Calculated properties

- PbSi3Ge4 (R3m): PBEsol (remark: without LO-TO splitting) top zone-centre optical mode 378 1/cm
- CaHfN2 (P4/nmm): HSE06 (remark: without LO-TO splitting) top zone-centre optical mode 772 1/cm
- Sb$_{2}$S$_{2}$Se (R3m): rev-vdW-DF2 (remark: without LO-TO splitting) top zone-centre optical mode 257 1/cm
- Mo$_{2}$Ru$_{2}$CoIrSi$_{6}$ (Fmm2), [010], [001] shear strain component = +1.2%: PBEsol (remark: without LO-TO splitting) top zone-centre optical mode 378 1/cm
- Ba5Ta4O15 (P-3m1): r2SCAN (remark: without LO-TO splitting) top zone-centre optical mode 863 1/cm
- Ge2Si2C (R3m): r2SCAN (remark: without LO-TO splitting) top zone-centre optical mode 780 1/cm
- Sn$_{5}$SiAs$_{6}$ (Cm): PET-MAD-S 1.6+D3(BJ) (machine-learned potential) (remark: without LO-TO splitting) top zone-centre optical mode 391 1/cm
- InGa3Te3Se (P3m1), -1.5% biaxial strain in the (0001) plane: rVV10 (remark: without LO-TO splitting) top zone-centre optical mode 271 1/cm
- Sn$_{3}$Ge$_{2}$C (I$\bar{4}$m2), +1% axial strain in the [001] direction: r2SCAN (remark: without LO-TO splitting) top zone-centre optical mode 452 1/cm
- CdRh$_{2}$Al (Fm$\bar{3}$m): PBEsol (remark: without LO-TO splitting) top zone-centre optical mode 254 1/cm
- ordered CdS$_{0.25}$Se$_{0.75}$ (Pmn2$_{1}$): Stillinger-Weber (force field) (remark: without LO-TO splitting) top zone-centre optical mode 348 1/cm
- ordered TiMoS$_{2.5}$Te$_{1.5}$ (P3m1), +1.5% axial strain in the [1$\bar{1}$00] direction: r2SCAN+D3(BJ) (remark: without LO-TO splitting) top zone-centre optical mode 432 1/cm
- CuInTe2 (I-42d): PBEsol (remark: without LO-TO splitting) top zone-centre optical mode 180 1/cm
- ordered In$_{0.25}$Al$_{0.75}$P$_{0.25}$Sb$_{0.75}$ (R3m), -1% axial strain in the [11$\bar{2}$0] direction: PET-OMAD-S+D3(BJ) (machine-learned potential) (remark: without LO-TO splitting) top zone-centre optical mode 426 1/cm
- AgZn3InSe5 (P1), on the lattice of AgZn3InS5: PBEsol (remark: without LO-TO splitting) top zone-centre optical mode 295 1/cm
- 2H-WSe$_{2}$, [1$\bar{1}$00], [11$\bar{2}$0] shear strain component = +6.75%: r2SCAN+D3(BJ) (remark: without LO-TO splitting) top zone-centre optical mode 311 1/cm [lab value: unstrained WSe2 (P63/mmc): highest zone-centre phonon = 310 cm⁻¹ (resonant Raman scattering)]